{"compound": "HgCd3STe3", "space_group": "P3m1", "system": "uniaxial ε_[11-20] = -1.5%, ε⊥ = 0", "method": "SOGGA11", "remark": "without LO-TO splitting", "highest optical phonon frequency at Γ [cm-1]": 259}
{"compound": "TaNO", "space_group": "C2/m", "system": "uniaxial ε_[001] = -4.5%, ε⊥ = 0", "method": "HSE", "calculated band-gap energy [eV]": 3.46, "experiment": "unstrained TaNO (C2/m): optical gap = 2.15 eV (roughly, at an unstated temperature)"}
{"compound": "Al3CuCa2", "space_group": "R-3m", "method": "GGA-PBEsol", "B0 [GPa]": 64}
{"compound": "SrBa2Br6", "space_group": "P-62m", "method": "GGA-PBEsol", "direction-averaged hole mass mh (harmonic mean) [m_e]": 0.921, "Hill-averaged shear modulus GH [GPa]": 14.80, "Young's modulus (Voigt–Reuss–Hill average) [GPa]": 38.76, "elastic constant C11 [GPa]": 54.48, "elastic constant C12 [GPa]": 28.53}
{"compound": "Al2Mg6N", "space_group": "Fm-3m", "method": "HSE", "remark": "without LO-TO splitting", "highest optical phonon frequency at Γ [cm-1]": 468}
{"compound": "Pb3Sn5Si2", "space_group": "Cm", "system": "in the unit cell of Sn5Ge3Si2", "method": "optB86b-vdW", "density of states N(E) averaged over approximately EF ± 0.2 eV [states/eV per atom]": 0.085}
{"compound": "AgPdZr", "space_group": "P4/nmm", "method": "GGA-PBEsol", "ab-plane ρ × λ [10⁻¹⁶ Ω m²]": 12.44, "ρλ product along [001] [10⁻¹⁶ Ω m²]": 19.67, "Voigt-Reuss-Hill Poisson ratio ν_VRH": 0.350}
{"compound": "Pt2Sn2S7Te", "space_group": "Cm", "system": "shear strain of +1.8% between the [001] and [010] directions", "method": "GGA-PBEsol", "remark": "without LO-TO splitting", "highest optical phonon frequency at Γ [cm-1]": 333}